First-principles data

Compound & Symmetry & Case & observed & Theory & Remark & Ionisation energy [eV] \\
\hline
Ga5PAs4 & R3m & (11-20) surface, 4.0 Å film & - & DFT (PBE) & - & 5.3 \\
Sb$_{2}$Se$_{2}$Te & - & atomically thin sheet, +1.5% in-plane biaxial strain & - & DFT (PBE) & doubtful & 5.1 \\
SnPtS2Se2 & Pm & sheet, 2 layers & - & PBE+D3(BJ) & doubtful & 5.2 \\
BP & - & (110)-oriented film, ca. 8 Å thick & - & revPBE & - & 5.6 \\
SnGeSe2 & Pmc21 & sheet, 2 layers & - & DFT-LDA & doubtful & 5.1 \\
Rb$_{2}$CaH$_{4}$ & - & (001)-oriented film, roughly 15 Å in thickness, outermost H sites occupied by F & - & rev-vdW-DF2 & - & 3.8 \\
(001)-oriented rocksalt KH surface & - & film thickness 22.4 Å & - & r2SCAN+D3(BJ) & - & 4.0 \\
ordered GeAs$_{0.5}$P$_{0.5}$ & - & Si$_{\mathrm{As}}$ center (site 3 of 3) in a sheet, 11.1% Si doping & - & HSE03 & doubtful & 5.7 \\
(11-20)-oriented ordered Si$_{0.5}$Ge$_{0.25}$Sn$_{0.25}$ surface & R3m, no. 160 & hydrogen-terminated film, 8.1 Å thick & - & DFT (PBEsol) & - & 4.6 \\
1T-SnSe2 & P-3m1 & sheet, 2 layers & - & HSE06@PBE & - & 6.4 \\
(11-20)-oriented CaCdGeP$_{2}$ surface & P6$_{3}$mc, no. 186 & film thickness 7.9 Å & - & DFT (PBEsol) & - & 4.6 \\
(11-20)-oriented Pb$_{3}$SSe$_{2}$ surface & P-3m1, no. 164 & film thickness 4.3 Å & - & DFT (PBEsol) & - & 4.8 \\
Ga$_{6}$SeS$_{5}$ & Cm, no. 8 & atomically thin sheet, N = 2 layers & - & PBE+D3(BJ) & doubtful & 6.0 \\
(110)-oriented zincblende ZnS surface & F-43m, no. 216 & film thickness 5.7 Å & ionisation energy = 7.5 eV ((110) face, photoemission) & rev-vdW-DF2 & - & 6.2 \\
akimotoite (MgSiO3) & R-3 & (11-20) surface, 9.4 Å film & - & DFT-LDA & - & 7.0 \\
(010)-oriented monoclinic ZrO$_{2}$ surface & P2$_{1}$/c, no. 14 & film thickness 7.8 Å & - & DFT (PBEsol) & - & 3.7 \\